DFT results

PBEsol predicts that rock-salt MgTe has an average volume per atom of 26 Å³ per atom. In the lab, MgTe (P63mc) shows a volume of 32.42 Å³/atom (diffraction).
PBEsol predicts that FeNiB₂ in P2₁/m (superlattice period 2 + 2) has an average volume per atom of 8 Å³ per atom.